DFT results

Within PBEsol, a 2D form of Pt2 S2 Se1 Sn1 Te3 (uniaxial strain of +2.4% parallel to the shortest primitive vector) (remark: doubtful) is found to have an average electron effective mass of 0.95 m0.
Within LAK, FeTe2 (P-3m1) (remark: not the ground state) is found to have a magnetic moment per atom of 0.7 Bohr magnetons per atom.
Within WC, Ba1 O6 Sr1 Ti2 (Cm) (strained +4.5% in shear between [100] and [010]) is found to have an average electron effective mass of 0.59 m0.
Mo4 S3 Te5 (Cm) was studied in HSE06@PBE, where its calculated E_gap equals 0.7 eV.
Within PBEsol, P1 Ta1 (I41md) (remark: without LO-TO splitting) is found to have a top zone-centre optical mode of 410 cm^-1. When it is measured, the highest zone-centre phonon is 411 cm⁻¹ (single crystal, Raman at room temperature).
Ge1 O8 Si3 (C2) was studied in PBEsol, where its direction-averaged hole mass mh (harmonic mean) equals 2.408 m0.
Within EAM (force field), Ti1 W4 (C2/m) is found to have a lowest q = 0 optical phonon frequency ν_opt (minus sign if imaginary) of 109.6 cm^-1.
Within PBE, I6 K2 Pt1 (Fm-3m) is found to have a calculated E_gap of 0.4 eV. Experiment gives I6 K2 Pt1 (P4/mnc) a band gap of 1.36 eV (powder).
C1 N2 Ta3 (Amm2) (biaxially strained by +0.5% in the (010) plane) was studied in PBEsol (remark: doubtful: the average over energy may be far from the value at the Fermi level itself, and can even change the other way), where its density of electronic states g(E) within roughly 0.2 eV on either side of the Fermi level equals 0.219 states/eV per atom.
Within PBEsol, Cs2LiCoF6 (R-3m) (+2% biaxial strain in the (0001) plane) is found to have a maximum site-projected spin moment of 2.982 μ_B, an elastic strain energy of 2.323 meV atom⁻¹ and a mean biaxial stress (tension positive) of 1.363 GPa.
Within HSEsol, Al2 Ga1 In1 N4 (P3m1) (biaxially strained by -1% in the (0001) plane) is found to have a calculated min. direct gap of 2.225 eV.
Within LDA, Ni3Pb2 (R-3m) is found to have a density of electronic states g(E) within roughly 0.2 eV on either side of the Fermi level of 0.709 states/eV per atom.
As2 Ga3 Sb1 (Imm2) (biaxially strained by -1.5% in the (001) plane) was studied in PET-OMat-S (machine-learned potential), where its elastic strain energy equals 3.517 meV atom⁻¹ and its mean biaxial stress (tension positive) equals -1.467 GPa.
Al1 Ga1 In6 Se8 (Amm2) (at the lattice parameters of In6AlGaTe8) was studied in r²SCAN, where its direction-averaged hole mass mh (harmonic mean) equals 0.719 m0.
Within PBE, Al1 In3 O6 (R3) (biaxially strained by -3% in the (10-10) plane) is found to have a cell volume per atom of 12 Å³/atom.
Within PBE, theta-Al2O3 (C2/m) (+2% biaxial strain in the (001) plane, other dimensions held) is found to have a mean NN distance of 1.818 Å, a shortest O–X distance (X in the first shell) of 1.781 Å and a first-shell O bond distance (max.) of 2.059 Å.